Calculated properties

crystal & symmetry & system & theory & result & measured \\
\hline
BaCo$_2$Si$_2$ & #139 & - & PBEsol & density of states within about 0.2 eV of the Fermi level 0.378 states/eV per atom & - \\
IrCoCu2Al6 & P3m1 & +4.5% shear strain between [0001] and [1-100] & r²SCAN & density of states within about 0.2 eV of the Fermi level 0.233 states/eV per atom; energy relative to the unstrained cell 8.188 meV/atom; shear stress 3.922 GPa & - \\
PbTi$_2$SnO$_6$ & #38 & - & HSE06 & calculated smallest direct gap 2.598 eV & - \\
MgGa$_2$GeN$_4$ & #38 & - & HSE06 & energy relative to the I-42m order 117.6 meV/atom & - \\
higher manganese silicide Mn$_4$Si$_7$ & - & -0.8% [001] uniaxial strain & PET-OMAD-S (machine-learned potential) & volume 12 Å³/atom & unstrained Mn4Si7 (P-4c2): volume 12.16 Å³/atom (diffraction) \\
In$_3$Ga$_4$BSb$_8$ & #156 & +1.2% [11$\bar{2}$0] uniaxial strain & r²SCAN & mean transverse strain -0.309 % & - \\
BaIn$_2$O$_4$ & #11 & -1.6% (100) biaxial strain & PBEsol & mean electron mass 0.33 m_e & - \\
GaNbF$_8$ & #65 & - & PBEsol & lowest optical phonon at the zone centre (negative if imaginary) 35.92 cm⁻¹; mean electronic relative permittivity 2.543; long-wavelength refractive index (mean over directions) 1.595 & - \\